Calculated properties

The (010) surface of Ba₂CN₂Br₂ (C2/m) (6.9 Å slab) was studied in HSEsol, where its computed band gap equals 3.89 eV. Within TASK, the point defect Ga_Zr in Hf₂Zr₂VS₁₀ (C2/m) (1/4 substitution) is found to have a net spin moment of the cell of 1 μB and a largest spin moment on one atom of 1.314 μB. Ru₃GeSi₂ (P4/mmm) was studied in hybrid DFT (HSE06), where its computed band gap equals 0.00 eV. The (100) surface of TiPt₇ (I4/mmm) (7.8 Å slab) was studied in DFT (PBEsol), where its density of states within about 0.2 eV of the Fermi level equals 0.973 states/eV per atom. A sheet of Zr₃TaS₈ (R3̄m) (thickness of 2 layers) was studied in r²SCAN+D3(BJ)-ATM, where its work function equals 5.34 eV. Se substituting for S in KNa2PO3S (Cm) (1 in 4) was studied in DFT (PBEsol), where its substitution energy equals 0.46 eV. Within hybrid DFT (HSE06), PdGa4Al (I4/mcm) is found to have a bulk modulus of 90 GPa. The point defect Cu_Ag (next to 5 Ag, 4 Au and 3 In) in Au₂Ag₃In₂ (C2/m) (1/12 substitution) was studied in DFT (r2SCAN), where its substitution energy equals 0.27 eV. Within DFT (r2SCAN), the (100) surface of CuInSn (P4/nmm) (4.5 Å slab) (remark: doubtful) is found to have a density of states within about 0.2 eV of the Fermi level of 0.315 states/eV per atom. Within PET-OMAD-S (machine-learned potential), LiIn₂BiSe₂ (I4̄m2) is found to have a bulk modulus of 32 GPa. The point defect v_Ti⁰ (site 2 of 3) in MgTi₅Ni₆ (C2/m) (24-atom simulation cell) was studied in DFT (r2SCAN), where its mean outward shift of the defect site's first shell of neighbours equals 0.484 Å and its largest shift of a host atom equals 0.721 Å. Within revTPSS, Nb₃Ir₅ (Amm2) is found to have a density of states within about 0.4 eV of the Fermi level of 0.676 states/eV per atom. Within r²SCAN+D3(BJ), SbTeBr (P3m1) is found to have a lattice constant a of 4.186 Å and a lattice constant c of 6.671 Å. Within r²SCAN+rVV10, FeSb₂F₈ (C2/m) is found to have a volume of 14.4 Å³/atom. Within DFT-LDA, the (101̄0) surface of Y₃NiGa₃Si₂ (P6̄2m) (17.6 Å slab) is found to have a density of states within about 0.2 eV of the Fermi level of 0.449 states/eV per atom. Within r²SCAN+D3(BJ), the (112̄0) surface of AgIn₃ (P6̄m2) (8.1 Å slab) (remark: doubtful: the cells may differ in a second way, such as a distortion that only some of them made, so their differences needn't come from the stated change) is found to have a work function of 4.05 eV. Within DFT (PBEsol), the (100) surface of RuRh₃ (I4/mmm) (7.5 Å slab) is found to have a density of states within about 0.2 eV of the Fermi level of 1.685 states/eV per atom. Within SCAN, the point defect Pdᵢ⁰ in PdTl₂F₅ (P4/mmm) (32-atom simulation cell) is found to have a density of states within about 0.4 eV of the Fermi level of 0.195 states/eV per atom. Within rVV10, a sheet of Sn3ZnO4 (Amm2) (1 layer) (remark: doubtful) is found to have an electron affinity of 2.61 eV. Within PET-OMat-S (machine-learned potential), the (001) surface of TiVGe (I4/mmm) (20.8 Å slab) is found to have a surface energy of 1.51 J/m2. Within HSEsol, CrPd₄ (I4/m) (remark: not the ground state) is found to have a density of states within about 0.2 eV of the Fermi level of 0.647 states/eV per atom, a spin polarisation near the Fermi level of 67.32 % and a largest spin moment on one atom of 3.654 μB. The point defect Ni_Sc in scheelite-type ScVO₄ (1/10 substitution) was studied in DFT (PBEsol) (remark: doubtful), where its computed widest gap near the Fermi level equals 0.617 eV. In experiments on undoped ScVO4 (I41/amd), the optical gap is 3.49 eV (77 K, lowest band of the luminescence excitation spectrum). Within r²SCAN+rVV10, IrNi₃Si₂ (Pmc2₁) is found to have a density of states within about 0.4 eV of the Fermi level of 0.289 states/eV per atom. Within mBEEF, Mg₃HgTe₂Se₂ (Cmm2) is found to have a formation energy of -0.96 eV/atom.